We ran PBEsol on the (11-20) surface of Hf2CoAuSn2 (R3m) (4.4 Å film) and found that its surface energy per unit area is 1.7 J m⁻².

When Co$_{Si}$ (next to 4 Si) in ordered Ge$_{0.25}$Si$_{0.75}$ (#115) (1-in-24 replacement) is calculated with HSE06, the theoretical electronic gap between occupied and empty levels is 0.000 eV.

When Ca3MgF8 (Pm-3m) is calculated with r²SCAN+D4 (remark: doubtful: it includes the strain energy of another functional's geometry), the formation enthalpy is -4.1 eV per atom.

We ran PBEsol on a neutral P-on-Al antisite (next to 2 As and 2 P) in In2Al2P3As (P1) (under +0.5% of biaxial strain in the (001) plane (on the ordered crystal's own axes), 32-atom cell, from the pure elements) and found that its ΔE$_f$ is 2.8 eV.

We ran PBEsol on the (11-20) surface of GaAlPSb (R3m) (6.3 Å film) and found that its workfunction is 5.0 eV.

We ran PBE on the (111) surface of Pd (Fm-3m) (9.0 Å film) and found that its workfunction is 5.3 eV. Experiment gives the (111) surface of Pd (Fm-3m) a work function of 5.68 eV (single crystal, (111) face, photoelectron threshold yield in ultrahigh vacuum).

We ran r2SCAN on the (11$\bar{2}$0) ordered Ga$_{0.5}$Al$_{0.5}$As$_{0.5}$Sb$_{0.5}$ surface (#160) (thickness t = 4.2 Å) and found that its EA is 3.6 eV.

We ran PBEsol on V$_{Al}^{0}$ (next to 3 C and 2 O) in Al2 C1 O1 (#187) (supercell size: 32 atoms) and found that its net μ$_{spin}$ per cell is 1 μB and its maximum spin magnetic moment on a single atom is 0.135 μB.

When the (11$\bar{2}$0) Cd2 Te3 Zn1 surface (#156) (thickness t = 6.9 Å) is calculated with PBE, the theoretical electronic band gap is 1.5 eV.

When Mn2 S3 Sc1 (#71) is calculated with LDA, the electronic DOS in a window of about ±0.4 eV centered on the Fermi energy is 0.479 states/eV per atom, the spin polarization near E$_F$ is -37.48 % and the maximum spin magnetic moment on a single atom is 4.117 μB.

We ran PBEsol on N$_{O}$ in cubic perovskite SrTiO$_3$ (doped with 16.7% nitrogen) and found that its theoretical maximum bandgap in the neighbourhood of the Fermi energy is 0.695 eV and its theoretical electronic gap between occupied and empty levels is 0.000 eV. As measured, undoped SrTiO3 (Pm-3m) has a band gap of 3.2 eV (powder, photoelectrochemical photocurrent spectrum).

When V$_{O}^{0}$ (site 2 of 3) in monoclinic Ga$_2$O$_3$ (supercell size: 30 atoms) is calculated with PBE0@PBE, the theoretical maximum bandgap in the neighbourhood of the Fermi energy is 3.615 eV and the theoretical electronic gap between occupied and empty levels is 3.615 eV. In experiments on undoped Ga2O3 (C2/m), the band gap is 4.8 eV.

When ordered Al$_{0.5}$In$_{0.5}$P$_{0.5}$Sb$_{0.5}$ (#8) is calculated with mBJ (remark: doubtful), the hole effective mass (harmonic mean over directions) is 0.241 m_e.

We ran vdW-DF-C09 on a (0001)-oriented film of Ag (~14 Å thick, outermost Ag replaced by In) and found that its electronic DOS in a window of about ±0.2 eV centered on the Fermi energy is 0.322 states/eV per atom.

We ran r2SCAN on the (100) anti-K2NiF4-type Ca$_4$Bi$_2$O surface (thickness t = 9.4 Å) and found that its EA is 2.7 eV.

When P substituting for Se in HfSeTe (P3m1) (1 in 9) is calculated with MACE-MPA-0 (machine-learned potential) (remark: doubtful: it includes the strain energy of another functional's geometry), the substitution energy E$_{sub}$ is 1.4 eV.

When V$_{Ge}^{0}$ (site 4 of 5) in ordered Si$_{0.5}$Ge$_{2.5}$N$_4$ (#6) (supercell size: 28 atoms) is calculated with LDA, the net μ$_{spin}$ per cell is 4 μB and the maximum spin magnetic moment on a single atom is 1.041 μB.

We ran BLYP on the (101) Ni1 Ru1 surface (#123) (thickness t = 6.4 Å) and found that its workfunction is 4.4 eV.

When an isolated sheet of 2H-TaS$_2$ (#194) (1-layer) is calculated with rev-vdW-DF2, the electronic DOS in a window of about ±0.2 eV centered on the Fermi energy is 0.752 states/eV per atom.

When Sn substituting for As in Li2MnCoAs2 (P-4m2) (12.5% Sn) is calculated with RPBE (remark: doubtful), the electronic DOS in a window of about ±0.4 eV centered on the Fermi energy is 0.513 states/eV per atom, the spin polarization near E$_F$ is 7.28 %, the net μ$_{spin}$ per cell is 7.346 μB and the maximum spin magnetic moment on a single atom is 2.689 μB.

When a neutral Si vacancy (next to 1 Ge, 1 Si and 2 Sn) in Sn2GeSi5 (P-42m) (32-atom cell, from the pure elements) is calculated with r2SCAN, the ΔE$_f$ is 2.3 eV.

We ran PBEsol on C$_{i}^{0}$ in Ge1 Pd1 Ti1 (#157) (supercell size: 27 atoms) and found that its electronic DOS in a window of about ±0.4 eV centered on the Fermi energy is 0.582 states/eV per atom.

When Al1 Si2 Y2 (#71) is calculated with revPBE (remark: doubtful: it includes the strain energy of another functional's geometry), the formation enthalpy is -0.7 eV per atom.

We ran PBE on SrSn3 (Pm-3m) (remark: doubtful) and found that its electronic DOS in a window of about ±0.4 eV centered on the Fermi energy is 0.487 states/eV per atom.